At the SevenNet-l3i5 (machine-learned potential) level, RuZrPb$_2$O$_6$ [Amm2] shows a mean atomic volume of 14.1 Å3/atom.
According to PET-OMat-S (machine-learned potential), AlSc$_2$YN$_4$ [I4/mmm] (uniaxial strain ∥ [100]: +2%) has a mean atomic volume of 11.9 Å3/atom.
At the PET-MAD-S 1.6 (machine-learned potential) level, Pb$_2$SeTe [R-3m] (at 0.5 gigapascals) shows a mean atomic volume of 32.0 Å3/atom.
At the BLYP level, RuPdNi2Ge4 [Pm] (+1.5% biaxial strain in the (001) plane) shows a mean atomic volume of 16.2 Å3/atom.
At the PET-OMat-S+D3(BJ) (machine-learned potential) level, TaAlO$_4$ [R-3m] shows a mean atomic volume of 9.5 Å3/atom. When TaAlO4 (C2/m) is measured, the volume is 11.73 Å³/atom (diffraction).
According to PET-OMAD-S (machine-learned potential), Zr$_3$P$_2$S$_3$ [P-62m] has a mean atomic volume of 19.1 Å3/atom.
At the PET-OMat-S (machine-learned potential) level, AlGaAg$_2$O$_4$ [P-6m2] (+1.6% (10-10) biaxial strain) shows a mean atomic volume of 12.2 Å3/atom.
At the PBE level, rock-salt YN [Fm-3m] shows a mean atomic volume of 14.7 Å3/atom. In the lab, it shows a volume of 14.65 Å³/atom (diffraction).
At the PBE level, V$_2$NPO [P2/m] shows a mean atomic volume of 14.9 Å3/atom.
At the PBE level, Co$_{17}$Fe$_2$La$_5$ [R-3m] shows a mean atomic volume of 15.1 Å3/atom.
According to SevenNet-l3i5 (machine-learned potential), LiV2O4 [P21/m] (-1.5% uniaxial strain along [001]) has a mean atomic volume of 11.7 Å3/atom. In experiments on unstrained LiV2O4 (Fd-3m), the volume is 10.00 Å³/atom (295 K, diffraction).
At the PBE+D3(BJ) level, VSn3S4Se4 [P-3m1] shows a mean atomic volume of 22.4 Å3/atom.
At the r²SCAN+rVV10 level, TiReS4 [P-6m2] (at 1 GPa) shows a mean atomic volume of 18.2 Å3/atom.
According to rVV10, WMoTe4 [Pmmn] (-0.75% uniaxial strain along [001]) has a mean atomic volume of 26.5 Å3/atom.
According to SevenNet-l3i5 (machine-learned potential), NbGaPb$_2$O$_6$ [P4/mmm] has a mean atomic volume of 13.2 Å3/atom.
At the non-SCC DFTB (tight binding) level, beta-cristobalite SiO$_2$ [Fd-3m] (uniaxial strain ∥ [001]: +3.6%) shows a mean atomic volume of 16.3 Å3/atom. In the lab, unstrained SiO2 (Fd-3m) shows a volume of 15.04 Å³/atom (diffraction).
At the r²SCAN level, ZrGeO$_4$ [P321] (at 0.5 gigapascals) shows a mean atomic volume of 21.2 Å3/atom. Measurements on ZrGeO4 (I41/a) at ambient pressure find a volume of 10.41 Å³/atom (diffraction).
According to PBE+U, CdZnS2 [R3m] has a mean atomic volume of 23.2 Å3/atom.
At the PET-OMat-S (machine-learned potential) level, TaNbRu2Co2 [Imm2] shows a mean atomic volume of 14.2 Å3/atom.
According to r²SCAN, PbSrTi2O6 [Fm-3m] has a mean atomic volume of 12.1 Å3/atom.
At the MACE-MPA-0 (machine-learned potential) level, In$_3$La [Pm-3m] shows a mean atomic volume of 27.5 Å3/atom.
At the r²SCAN level, NiCo$_5$Fe$_4$ [P4/mmm] (uniaxial strain ∥ [100]: -1.5%) shows a mean atomic volume of 11.2 Å3/atom.
At the EAM (force field) level, MoW [Cmme] (+1.6% (001) biaxial strain) shows a mean atomic volume of 16.1 Å3/atom.
According to PBEsol, Cs2Pb2Cl3I3 [P-4m2] has a mean atomic volume of 42.6 Å3/atom.